Compound	Space group	Case	Theory	Remark	Volume [Å³ per atom]	lab value
Sc₃Co₂Ge₃	No. 63	-	PBE	-	16.6	volume = 16.76 Å³/atom (diffraction)
YSc₄Al₂N₇	No. 107	-	r2SCAN	-	11.3	-
ordered ZnS₀.₆Se₀.₄	No. 160	pressurized to 1 GPa	PET-OMAD-S (machine-learned potential)	-	20.2	-
L12 PdAu₃	No. 221	-	PBEsol	-	16.6	-
TaOS	No. 65	-	LDA	-	14.7	-
Ba₂LaSbO₆	No. 148	-	PBE	-	16.8	-
W₂MoO₉	No. 65	(001) biaxial strain, ε = +0.75%	PET-OMAD-S (machine-learned potential)	-	15.2	-
hexagonal Na₃Sb	No. 194	(0001) biaxial strain, ε = +0.8%	RPBE	-	31.5	unstrained Na3Sb (P63/mmc): volume = 29.48 Å³/atom (diffraction)
KLaTi₂O₆	No. 123	(001) biaxial strain, ε = -1.6%	PET-OMat-S (machine-learned potential)	-	12.0	-
Ta2N3	P-3m1	-	PBEsol	-	10.2	-
ZnAl₂CGe	No. 156	pressurized to 8 GPa	PBE	doubtful	14.9	-
Sn4SSe3	Pm	-	LDA	-	25.0	-